Calculated properties

Crystal & Space group & System & Method & Remark & Result & observed \\
\hline
P2 Pt1 Sr1 & P2/m & - & HSE06 & - & formation energy -1.04 eV/atom & - \\
Hg1 P2 & P6$_{3}$/mmc & under 8 GPa & LDA & doubtful: it relaxed to a cell whose proportions differ from the given one's by over 8% & computed band gap 0.00 eV & - \\
α′-digallium trisulfide & Cc & uniaxial strain ∥ [010]: -1% & PBEsol & - & volume 21.2 Å³/atom & unstrained Ga2S3 (Cc): volume = 21.34 Å³/atom (294 K, diffraction) \\
La1 Lu1 O6 Y2 & Pm & uniaxial strain ∥ [100]: -1% & r2SCAN & - & lowest optical phonon at the zone centre (negative if imaginary) 82.06 cm⁻¹; mean electronic relative permittivity 4.252; long-wavelength refractive index (mean over directions) 2.062 & - \\
Ga1 Mo1 Ni1 & Imma & - & r²SCAN+rVV10 & - & volume 12.8 Å³/atom & - \\
Fe1 Sc1 & Pm$\bar{3}$m & - & HISS & - & density of states within about 0.2 eV of the Fermi level 0.915 states/eV per atom; spin polarisation near the Fermi level -60.34 %; largest spin moment on one atom 3.082 μB & - \\
Au1 Cu4 Hf1 & F$\bar{4}$3m & under 2 GPa & MS-B86bl & - & volume 13.3 Å³/atom & - \\
Au3 Nb2 Ta1 & P4/mmm & - & PBEsol & without LO-TO splitting & highest zone-center phonon frequency 186 cm-1 & - \\